[HSE06@PBE] tetragonal InGaTe5 [I-4, #82], (1 0 0) surface plane, 15.9 Å slab: calculated smallest direct gap = 1.654 eV
[r2SCAN meta-GGA] Hf2TiVN4 [P2/m], Sn substituting for V, 1 in 4: density of states within about 0.4 eV of the Fermi energy = 0.312 states/eV per atom, spin polarisation in the vicinity of the Fermi level = -7.71 %, total spin moment per cell = 0.873 μB, largest on-site spin moment = 1.792 μB
[GGA-PBEsol] trigonal AuCuSnBi [P3m1, #156], (11-20) surface plane, 8.7 Å slab: electron work function = 4.48 eV
[PET-OMat-S (machine-learned potential)] monoclinic Pd5Cu2 [C2/m, #12], (1 0 0) surface plane, 16.4 Å slab: surface energy per unit area = 1.52 J/m2
[r²SCAN+rVV10] 1T-stannic selenide [P-3m1, #164] (remark: doubtful: it includes the strain energy of another functional's geometry): E_f = -0.43 eV per atom [measured: formation enthalpy = -121.34 kJ/mol, or -0.41919 eV/atom]
[GGA-PBE] ScGa3O6 [R-3]: calculated Eg = 3.49 eV
[GGA-PBE] monoclinic TaNbAsP [Pc, #7], substitutional selenium on the phosphorus site, dopant: Se, 25%: lattice constant a = 4.844 Å, unit-cell edge length b = 4.839 Å, unit cell dimension c = 6.293 Å, mean dopant–neighbour distance over the 6 closest atoms = 2.651 Å, volume change per atom = 1.366 %
[GGA-PBEsol] monoclinic FeNi2 [P2/m, #10]: density of states within about 0.2 eV of the Fermi energy = 0.904 states/eV per atom, spin polarisation in the vicinity of the Fermi level = -65.41 %, largest on-site spin moment = 2.641 μB
[SevenNet-l3i5 (machine-learned potential)] SnPb3S4 [Pm-3m]: highest zone-center phonon frequency of the computed cell = 109.7 cm⁻¹
[GGA-PBEsol] monoclinic CsRb3O4 [C2, #5]: relative permittivity εr (electronic contribution, averaged over directions) = 2.916, mean long-wavelength refractive index = 1.708
[r2SCAN meta-GGA] A-type yttrium sesquioxide, substitutional lanthanum on the yttrium site, 1/18 substitution: calculated largest Eg near the Fermi energy = 4.641 eV, calculated gap between the highest occupied and lowest unoccupied levels = 4.641 eV [measured: undoped Y2O3 (Ia-3): band gap = 5.6 eV (approximate)]
[GGA-PBEsol] D023 zirconium trialuminide [I4/mmm, #139], (1 0 0) surface plane, 10.0 Å slab: surface energy per unit area = 1.86 J/m2
[GGA-PBEsol] tetragonal SrAu2As2 [P4/nmm, #129]: lattice constant a = 4.515 Å, unit cell dimension c = 10.62 Å, mass density = 9.691 g/cm3, average nearest-neighbor distance = 2.748 Å, minimum interatomic distance = 2.508 Å
[GGA-PBE] orthorhombic Cu3AsS4 [Pmn21, #31]: lattice constant a = 7.484 Å, unit-cell edge length b = 6.496 Å, unit cell dimension c = 6.202 Å [measured: a = 7.413, b = 6.44, c = 6.158 Å (diffraction, on the paper's own axes)]
[GGA-PBE] hexagonal TaInS2 [P-6m2, #187], (11-20) surface plane, 8.3 Å slab (remark: doubtful): density of states within about 0.2 eV of the Fermi energy = 0.571 states/eV per atom
[PW91] rhombohedral Mg2AsI [R3m, #160], (11-20) surface plane, 11.2 Å slab: calculated Eg = 1.23 eV
[GGA-PBE] rhombohedral InSbNi2O6 [R3, #146], neutral antimony-site vacancy, 40-atom host supercell (remark: not the ground state): calculated gap between the highest occupied and lowest unoccupied levels = 0.107 eV
[r2SCAN meta-GGA] tetragonal GaAl2As3 [I-4m2, #119], (1 0 0) surface plane, 8.0 Å slab: valence band maximum below the vacuum level = 5.52 eV
[GGA-PBE] orthorhombic Sr2PdO3 [Immm, #71], neutral palladium-site vacancy, biaxial ε∥ = +3.6% on (001), 30 atoms/cell (remark: doubtful: the moment doesn't fit the electron count, so bands are partly filled on this k-mesh): total spin moment per cell = 0.758 μB, largest on-site spin moment = 0.114 μB
[optB88-vdW] η-AuSn4 [Ccce, #68], (0 0 1) surface plane, 6.5 Å slab (remark: doubtful): density of states within about 0.2 eV of the Fermi energy = 0.588 states/eV per atom
[r2SCAN meta-GGA] monoclinic Cs2CrFeCl6 [C2/m, #12] (remark: doubtful: it includes the strain energy of another functional's geometry): E_f = -1.71 eV per atom
[r2SCAN meta-GGA] rock-salt scandium monosulphide, (1 1 0) surface plane, 5.5 Å slab: density of states within about 0.2 eV of the Fermi energy = 0.616 states/eV per atom
[MACE-MPA-0 (machine-learned potential)] orthorhombic Mg2Zn2S3Te [Amm2, #38]: G_VRH = 18.64 GPa, isotropic Young's modulus in the Voigt–Reuss–Hill (VRH) scheme = 49.81 GPa, highest zone-center phonon frequency of the computed cell = 348.7 cm⁻¹, E_mix (ref. Zn4S3Te and Mg4S3Te, both Amm2) = 11.61 meV per atom, νH = 0.336, aggregate compressional wave velocity VP = 4.662 km/s
[MACE-MPA-0 (machine-learned potential)] orthorhombic IrNi2Cu [Pmmm, #47]: G_VRH = 87.96 GPa, isotropic Young's modulus in the Voigt–Reuss–Hill (VRH) scheme = 231.1 GPa, νH = 0.314, aggregate compressional wave velocity VP = 5.051 km/s, polycrystalline shear wave velocity = 2.631 km/s, θD from the mean sound velocity = 380.8 K
[PET-MAD-S 1.6+D3(BJ) (machine-learned potential)] tetragonal SrCaScVO6 [I-4, #82] (remark: doubtful: the cell and its end members may not have kept one structure): E_mix (ref. Sr2ScVO6 and Ca2ScVO6, both I4/m) = 4.872 meV per atom
[PET-OMAD-S (machine-learned potential)] tetragonal AgInI2 [I4/mcm, #140]: E_f = -0.42 eV per atom
[r²SCAN+rVV10] C15 HfW2 [Fd-3m, #227], neutral hafnium-site vacancy, 24-atom host supercell: density of states within about 0.4 eV of the Fermi energy = 0.665 states/eV per atom
[r2SCAN meta-GGA] orthorhombic WVO4 [Cmmm, #65], (1 0 0) surface plane, 13.2 Å slab (remark: not the ground state): magnetic moment = 0.29 μB/atom
[GGA-PBE] HfNbCN [R3m], (11-20) surface, 6.4 Å film: electron work function = 3.59 eV
[r2SCAN meta-GGA] tetragonal Al5P3As2 [I-4m2, #119], substitutional zinc on the aluminum site (next to 4 As), 1/25 substitution: energy of substitution = 1.64 eV
[GGA-PBEsol] monoclinic TiZnTe4 [P2/m, #10]: lattice constant a = 5.806 Å, unit-cell edge length b = 3.817 Å, unit cell dimension c = 7.400 Å
[GGA-PBEsol] low-cristobalite gallium(III) phosphate, (1 1 0) surface plane, 9.9 Å slab: average nearest-neighbor distance = 1.594 Å, geometric slab thickness excluding atomic radii = 7.104 Å, minimum interatomic distance = 1.522 Å